- 1T-FeCl2 (P-3m1), -1% biaxial strain in the (0001) plane: rev-vdW-DF2 magnetic moment 1.33 μB per atom; vs observed: unstrained FeCl2 (R-3m): saturation moment per atom = 1.467 μB (single crystal, in a saturating field, 4.2 K, saturation magnetisation above the metamagnetic transition)
- AgCrTe$_2$ (#160): PBE0 magnetic moment 0.75 μB per atom
- MnSe (#194), +1% [0001] uniaxial strain: HSEsol magnetic moment 0.00 μB per atom
- ordered MnS$_{0.5}$Te$_{0.5}$ (#166), +2.4% [0001] uniaxial strain: SCAN magnetic moment 0.00 μB per atom